First-principles data

Formula  Symmetry  Method  Volume [Å³ per atom]  measured
Mg2N4SiSn  Pc, no. 7  SevenNet-0 (machine-learned potential)  12.6  -
VAlSb  P3112  DFT (LDA)  16.1  -
As2CoNi  P-3m1, no. 164  DFT-PBE  14.1  -
Ni  Fm-3m  DFT-PBE  10.8  volume = 10.94 Å³/atom (diffraction)